{"formula": "Ba1 O6 Pb1 Zr2", "sg": "R3, No. 146", "xc": "HSE06", "theoretical Eg [eV]": 4.86}
{"formula": "Ba3 Hf2 Nb1 O12 Ta1", "sg": "R3m, No. 160", "xc": "HSE06", "theoretical Eg [eV]": 3.88}
{"formula": "chalcopyrite magnesium silicon diphosphide", "case": "start: r²SCAN", "experiment": "band gap = 2.34 eV (chalcopyrite, UV-vis-NIR transmittance)", "xc": "GW (G0W0@r2SCAN)", "theoretical Eg [eV]": 2.28}
{"formula": "Be17 O29 Sr12", "sg": "F4̄3m, No. 216", "xc": "HSE06", "theoretical Eg [eV]": 4.82}
{"formula": "Cd2 Ge1 S4", "sg": "Fd3̄m, No. 227", "xc": "HSE06 with spin-orbit coupling", "theoretical Eg [eV]": 0.64}
{"formula": "LuPuO4", "sg": "C2/m", "xc": "HSE06", "theoretical Eg [eV]": 1.68}
{"formula": "ordered Hg₀.₂₅Zn₀.₇₅O", "sg": "C2, No. 5", "xc": "DD-r2SCANH with spin-orbit coupling", "theoretical Eg [eV]": 2.69}
{"formula": "Sr4Hf5N9", "sg": "P21/m", "xc": "r²SCAN", "theoretical Eg [eV]": 0.00}